Computed values

PBE predicts that a (010) surface slab of ScBaGeSi (about 8 Å thick (on the ordered crystal's own axes)) has a density of states N(E) averaged over approximately EF ± 0.2 eV of 0.943 states/eV per atom. r2SCAN+D3(BJ) gives In₂TeSe (space group Cm, monoclinic) a computed band gap Eg of 0.6 eV. LDA predicts that a neutral As-on-Ga antisite (site 5 of 5) in Ga5AlAs6 (space group P3m1) (36-atom cell, from the pure elements) (remark: doubtful: it includes the strain energy of another functional's geometry) has a formation energy of 1.8 eV. PET-MAD-S 1.6 (machine-learned potential) predicts that HgCdTe₂ (space group P4̄m2, tetragonal) has a Hill-averaged shear modulus GH of 9.09 GPa, a modulus of elasticity (Hill average) of 25.27 GPa, a CdTe–HgTe mixing energy (F4̄3m endmembers as reference) of 0.851 meV atom⁻¹, a Poisson's ratio from the Hill-averaged bulk and shear moduli of 0.389, a longitudinal wave speed cL in a polycrystal of 2.744 km/s and a shear sound speed (polycrystalline) of 1.168 km/s. PBEsol+U predicts that the Sn₂ZnO₅ (001) surface (space group Cmcm, orthorhombic) (10.4 Å film) has an E_vac − E_VBM of 6.7 eV. PBEsol gives FeNiHf2O6 (space group R3) a magnetic moment of 0.6 μB per atom. PBEsol predicts that the Cu₂NI (100) surface (space group C2, monoclinic) (4.7 Å film) has a computed direct band gap of 0.443 eV. PBEsol predicts that AlGaAsSb (space group R3m, rhombohedral) has a cell parameter a of 4.170 angstrom and a c of 20.49 angstrom. PBEsol gives Hf₂SiAs₃ (space group P4̄m2, tetragonal) a density of states N(E) averaged over approximately EF ± 0.4 eV of 0.290 states/eV per atom. r2SCAN gives Fe substituting for Co in B20 CoSi (space group P213) (25% Fe) a net magnetic moment of the simulation cell (spin only) of 3 μB and a maximum local spin moment of 1.265 μB. PBEsol predicts that the (001) surface of MgSiO3 (space group C2/m) (16.5 Å film) has an EA of 3.3 eV. HSE06 gives Sc₂GaBAl₄N₈ (space group I4̄m2, tetragonal) (remark: doubtful: it includes the strain energy of another functional's geometry) a ScGaAl₂N₄–ScBAl₂N₄ mixing energy (P4̄2m endmembers as reference) of 37.43 meV atom⁻¹. MACE-MPA-0 (machine-learned potential) gives NiPdSi₂ (space group Pmn2₁, orthorhombic) a bulk modulus K of 159 GPa. LDA gives a neutral vacancy on the O sublattice (VO) in HfMnO₃ (space group R3c, rhombohedral) (40-atom cell) an average nearest-neighbor outward relaxation at the defect site of -0.056 angstrom and a maximum change in position of a host atom of 0.102 angstrom. r2SCAN+D3(BJ)-ATM predicts that Ti₂CN (space group R3̄m, rhombohedral) has a formation enthalpy of -1.6 eV per atom. HSE06@PBE predicts that the SiGe (001) surface (space group Pmma, orthorhombic) (16.5 Å film, hydrogen-capped) has a computed band gap Eg of 1.4 eV. In experiments on Si0.5Ge0.5 (alloy, amorphous), the optical gap is 1.45 eV (film, hydrogenated a-Si,Ge:H, about 50 at.% Ge, glow discharge, Tauc plot). PW91 gives the (110) surface of TiRuNiGa (space group P4mm) (8.7 Å film) (remark: doubtful: it includes the strain energy of another functional's geometry) a surface energy σ of 1.6 J m-2. EAM (force field) predicts that Al₈TiTa (space group P2/m, monoclinic) (remark: doubtful: it relaxed to a cell whose proportions differ from the given one's by over 8%) has a cell volume per atom of 17 Å³/atom. PBE gives a C dopant on a Ge site (CGe) (site 3 of 4) in SnSi₃Ge₄ (space group Cm, monoclinic) (25% C) a cell parameter a of 14.41 angstrom, a b of 3.776 angstrom, a c of 6.725 angstrom, a mean distance between the dopant and its 4 nearest neighbours of 2.127 angstrom and a relative change in volume per atom of -14.84 %. PBEsol predicts that the (100) surface of MgZnO2 (space group Pmn21) (4.9 Å film) has an E_vac − E_VBM of 5.7 eV. LDA gives the rocksalt TiC (110) surface (space group Fm3̄m, cubic) (6.1 Å film) a computed band gap Eg of 0.0 eV. PBEsol+D3 gives the In₂PAs (112̄0) surface (space group R3m, rhombohedral) (6.3 Å film) an E_vac − E_VBM of 5.1 eV. SevenNet-l3i5 (machine-learned potential) predicts that Ni3Sn-type Al₃La (space group P6₃/mmc, hexagonal) has a formation enthalpy of -0.5 eV per atom. In the lab, it shows a formation enthalpy of -176 kJ/mol (powder, direct calorimetry). r2SCAN+rVV10 predicts that B substituting for Si (next to 4 Si) in GeSi2 (space group P3m1) (1 in 36) has a computed widest band gap in the vicinity of the Fermi level of 0.707 eV and a computed HOMO-LUMO gap of 0.000 eV.